Simulation summary

WC gives Ba3SnO4 (space group Amm2) a reciprocal of the direction-averaged inverse hole effective mass of 0.637 m_e. DFT-r2SCAN predicts that ordered Mo0.75W0.25S3 (space group Cm) has a theoretical smallest direct gap of 0.801 eV. r2SCAN+D4 predicts that C2As2F12N2Te4 (space group P2_1/c) (at 1 GPa) has an average volume per atom of 18 A^3/atom. DFT-HSE06 gives ordered Ge1.5Si1.5N4 (space group R3) a theoretical smallest direct gap of 4.905 eV. SevenNet-l3i5 (machine-learned potential) predicts that Co3Sn4 (space group R-3m) has an average volume per atom of 18 A^3/atom. MACE-MPA-0 (machine-learned potential) predicts that YIr2In (space group P6_3/mmc) has a bulk modulus of 130 GPa. DFT-PBEsol predicts that CuZnAlSe3 (space group Cm) (remark: doubtful) has a reciprocal of the direction-averaged inverse hole effective mass of 0.258 m_e. DFT-HSE06 gives CuPtAgAl (space group F-43m) (remark: without LO-TO splitting) a highest phonon wavenumber at q = 0 (without LO–TO splitting) of 219 cm⁻¹. DFT-r2SCAN predicts that Rb2NbBr2I4 (space group I4/mmm) has a length of lattice vector a of 8.258 Å, a c-axis lattice parameter of 10.44 Å, a density of 4.343 g cm⁻³ and a ⟨dNN⟩ of 2.972 Å. DFT-r2SCAN gives Mn2SnSe4 (space group I-42m) an E_form of -0.7 eV/atom. vdW-DF-C09 predicts that Na2YLaTe4 (space group P2/m) (remark: doubtful: it includes the strain energy of another functional's geometry) has an E_form of -1.4 eV/atom. DFT-HSE06 predicts that Li2InNiF8 (space group Cmmm) (at 3 GPa) has a theoretical energy band gap of 3.3 eV. r2SCAN+D3(BJ) gives BaSbS2F (space group P21/c) an average volume per atom of 25 A^3/atom. rev-vdW-DF2+U predicts that Cu2ZnSnSSe3 (space group P1) has a theoretical energy band gap of 0.3 eV. In experiments on Cu2ZnSn(S0.25Se0.75)4 (alloy, kesterite, I-4), the optical gap is 1.1 eV (film, solar cell absorber, S/(S+Se) ratio by EDS, external quantum efficiency). BEEF-vdW predicts that Hf2CoPd9 (space group P4/mmm) has an E_form of -0.5 eV/atom. DFT-PBEsol predicts that La3CuHfS7 (space group P6_3) has a reciprocal of the direction-averaged inverse hole effective mass of 1.304 m_e. DFT-HSE06 gives USi3 (space group Pm-3m) (+1% biaxial strain in the (001) plane) an average volume per atom of 16 A^3/atom. As measured, unstrained USi3 (Pm-3m) has a volume of 16.36 Å³/atom (diffraction). DFT (LDA) gives MnFe2Si (space group Fm-3m) (-2% biaxial strain in the (001) plane) an orbital part of the moment on the most strongly magnetic element of 0.012 μB, a total energy per atom referenced to zero strain of 2.390 meV atom⁻¹ and an avg. in-plane stress (+ = tension) of -2.794 GPa. DFT-PBEsol gives V7Ir (space group I4/mmm) a density of states within about 0.2 eV of the Fermi energy of 0.878 states/eV per atom, a G_VRH of 83.16 GPa, a Young's modulus (Voigt–Reuss–Hill average) of 222.5 GPa, a single-crystal elastic constant C11 of 331.8 GPa, a single-crystal elastic constant C12 of 196.0 GPa and a single-crystal elastic constant C13 of 158.2 GPa. DFT-HSE06 gives Y5TiZn6 (space group Immm) a density of states within about 0.4 eV of the Fermi energy of 0.627 states/eV per atom. DFT-PBEsol gives CdRhTe (space group F-43m) a density of 9.039 g cm⁻³, a ⟨dNN⟩ of 2.735 Å, a length of lattice vector a of 6.316 Å and a Cd-site bond length averaged over the 4 nearest neighbours of 2.735 Å. DFT-PBEsol gives Ca3Mg2Au2P4 (space group P-3m1) a bulk modulus of 71 GPa. rVV10 gives C18H12 (space group C2/c) a theoretical energy band gap of 2.3 eV. Experiment gives it an optical gap of 3.3 eV (20 K, transmission EELS). DD-r2SCANH predicts that C4H8N2S3 (space group P21) (at 3 GPa) has a theoretical energy band gap of 3.1 eV.